Simulation summary

Q: What does r2SCAN+rVV10 give for trigonal TlScS$_2$ (thallium scandium sulfide) in No. 164?
A: The volume per atom is 23.1 Å³ per atom.

Task: estimate the r2SCAN+rVV10 result for hexagonal Y$_2$HTe$_2$ in No. 187.
Answer: volume per atom 23.3 Å³ per atom

In the lab, GaO(OH) (Pnma) shows a volume of 8.22 Å³/atom (293 K, diffraction).
Task: estimate the PBEsol result for rhombohedral GaO(OH) in No. 160.
Answer: volume per atom 8.7 Å³ per atom

Q: What does r2SCAN give for monoclinic Cs$_3$Hg$_6$Sn$_4$F$_{23}$ (cesium mercury tin fluoride) in No. 12?
A: The volume per atom is 19.4 Å³ per atom.

When KMgSb (P4/nmm) is measured, the volume is 31.65 Å³/atom (diffraction).
Q: What does r2SCAN give for cubic KMgSb (potassium magnesium antimonide) in No. 216?
A: The volume per atom is 33.6 Å³ per atom.

Task: estimate the r2SCAN result for CsHF2 in Pmn21.
Answer: volume per atom 19.4 Å³ per atom

Q: What does r2SCAN+rVV10 give for orthorhombic InTiO(PO$_4$) in No. 33?
A: The volume per atom is 13.6 Å³ per atom.

In experiments on NaBO2 (R-3c), the volume is 11.08 Å³/atom (diffraction).
Q: What does HSE06 give for tetragonal NaBO$_2$ in No. 122?
A: The volume per atom is 8.4 Å³ per atom.

Q: What does r2SCAN+rVV10 give for cubic RbBH4 in F-43m?
A: The volume per atom is 13.5 Å³ per atom.

In the lab, SrNiSn3 (I4mm) shows a volume of 24.44 Å³/atom (diffraction).
Task: estimate the r2SCAN result for SrNiSn3 in I4mm.
Answer: volume per atom 24.5 Å³ per atom

Q: What does LDA give for cubic K$_2$UZrO$_6$ (potassium uranium zirconium oxide) in No. 225?
A: The volume per atom is 14.2 Å³ per atom.

Q: What does r2SCAN+rVV10 give for trigonal Cs$_2$LiRhCl$_6$ (cesium lithium rhodium chloride) in No. 164?
A: The volume per atom is 26.0 Å³ per atom.

Measurements on GaAsO4 (P3121) find a volume of 13.63 Å³/atom (293 K, diffraction).
Q: What does r2SCAN give for GaAsO4 in C2221?
A: The volume per atom is 14.8 Å³ per atom.

Q: What does r2SCAN give for hexagonal Pt$_2$Si$_3$ (platinum silicide) in No. 194?
A: The volume per atom is 15.9 Å³ per atom.

As measured, SnF2 (P212121) has a volume of 18.11 Å³/atom (diffraction).
Task: estimate the r2SCAN+rVV10 result for γ-SnF$_2$.
Answer: volume per atom 17.4 Å³ per atom

Q: What does r2SCAN+rVV10 give for tetragonal CaPbPoTe in No. 123?
A: The volume per atom is 34.4 Å³ per atom.